(110)-oriented cubic Pt1 Si1 Ti1 surface [F-43m], 4.2 Å thick film by revPBE (remark: doubtful: it includes the strain energy of another functional's geometry) → specific surface energy 1.83 J/m2
monoclinic Al1 Ta1 Te4 [P2/m], nanosheet, 1-layer slab by PBE+D3(BJ) → enthalpy of formation -0.13 eV/atom
(11-20)-oriented rhombohedral Ge1 N2 Zn1 surface [R3m], 9.7 Å thick film by r2SCAN meta-GGA → CBM depth below vacuum 4.88 eV
EuY2Se4 [I-42d], Sr substituting for Y, 1 in 8 by PET-OMat-S (machine-learned potential) → ΔE_sub -0.07 eV
monoclinic Si3 Sn2 [C2/m], substitutional Sb on the Sn site (next to 1 Si and 3 Sn), 1 in every 12 substituted by DFT (PBEsol) → ΔE_sub 0.38 eV
monoclinic Al3 Ga1 O6 [Cm] by DFT (PBEsol) → calculated largest energy gap near the Fermi level 3.833 eV, calculated energy gap between occupied and unoccupied states 3.833 eV; vs experiment: Al3 Ga1 O6 (alloy, R-3c): band gap 7.88 eV (film, XPS energy-loss onset)
(101)-oriented collapsed tetragonal CaFe2As2 surface, 11.0 Å thick film by PET-OMat-S (machine-learned potential) → specific surface energy 1.05 J/m2
monoclinic As1 Cr1 Os1 Sb3 [Pm] by DFT (PBEsol) → lattice parameter along the a axis 5.841 Å, cell length b 3.126 Å, cell length c 6.629 Å, ρ 9.363 g/cc, nearest-neighbor distance averaged over all atoms 2.564 Å, mean nearest-neighbour (NN) distance of chromium for a coordination number of 6 2.614 Å